When a (101) slab of AgAu (#123) (t_film = 7.0 Å) is calculated with r2SCAN meta-GGA, the work function Φ is 4.82 eV.
When a (010) slab of Nb4As3P (#8) (t_film = 5.1 Å) is calculated with WC, the work function Φ is 4.45 eV.
We ran r2SCAN meta-GGA on the (010) surface of TaNbCN (Pmm2) (11.0 Å film) and found that its work function Φ is 3.35 eV.
We ran DFT-LDA on a (11-20) slab of AgAl3 (#187) (t_film = 4.3 Å) and found that its work function Φ is 4.32 eV.
When a (100) film of HfTiSi2 (about 7 Å thick (on the ordered crystal's own axes), with W for the outermost Ti) is calculated with GGA-PBE, the work function Φ is 4.10 eV.
We ran WC on a (101) surface slab of dicobalt boride (~8 Å thick, outermost B replaced by C) and found that its work function Φ is 4.62 eV.
When a (001) slab of HfCuGe (#139) (t_film = 13.3 Å) is calculated with GGA-PBEsol, the work function Φ is 3.47 eV.
When a (100) slab of W2CoPtP2 (#31) (t_film = 7.9 Å) is calculated with GGA-PBE, the work function Φ is 4.92 eV.
We ran MS2 on a (100) slab of TiPdSi2 (#11) (t_film = 9.7 Å) and found that its work function Φ is 4.55 eV.
We ran r2SCAN meta-GGA on a (110) slab of Ni3Cu2Al5 (#123) (t_film = 6.2 Å) and found that its work function Φ is 4.80 eV.
We ran WC on a (100) slab of LiAg3 (#139) (t_film = 6.0 Å) and found that its work function Φ is 4.05 eV.
We ran r2SCAN meta-GGA on a (010) slab of V2HfTa2C5 (#71) (t_film = 8.8 Å) and found that its work function Φ is 3.59 eV.
When a (010) surface slab of Ni4GeSi (film thickness ~10 Å, plane indexed on the ordered lattice, Sn replacing the outermost Ge atoms) is calculated with r2SCAN meta-GGA, the work function Φ is 4.56 eV.
When a sheet of TaIrTe4 (Pmn21) (2 layers) is calculated with DFT-LDA, the work function Φ is 4.64 eV.
We ran r2SCAN meta-GGA on the (10-10) surface of WCu5 (P6322) (7.8 Å film) and found that its work function Φ is 4.18 eV.
We ran GGA-PBE on a (110) slab of B2 TiOs (t_film = 6.5 Å) and found that its work function Φ is 4.57 eV.
We ran HSE06 hybrid DFT on an isolated sheet of Hf2Sn2Se4Te3S (remark: doubtful: this k-mesh is coarse for a metal) and found that its work function Φ is 5.39 eV.
When a (11-20) slab of molybdenum monophosphide (#187) (t_film = 8.1 Å) is calculated with optB88-vdW, the work function Φ is 4.80 eV.
Experimentally, the (311) surface of Cu (Fm-3m) has a work function of 4.42 eV ((311) face). We ran r2SCAN meta-GGA on a (311) slab of fcc copper (t_film = 14.0 Å) and found that its work function Φ is 4.46 eV.
We ran GGA-PBE on the (11-20) surface of InAuNiSn (P3m1) (6.2 Å film) and found that its work function Φ is 4.49 eV.
We ran GGA-PBEsol on the (100) surface of MnP-type PdSi (Pnma) (8.3 Å film) and found that its work function Φ is 4.89 eV.
When a (100) surface slab of tin antimonide (~9 Å thick, outermost Sn replaced by Pb) is calculated with GGA-PBE, the work function Φ is 4.07 eV.
When Sn(Bi) (site 2 of 3) in a sheet of Bi3SbTe6 (1 out of 6) is calculated with GGA-PBEsol (remark: doubtful), the work function Φ is 4.94 eV.
When a (101) slab of SrNi2As2 (#139) (t_film = 11.4 Å) is calculated with GGA-PBEsol, the work function Φ is 4.49 eV.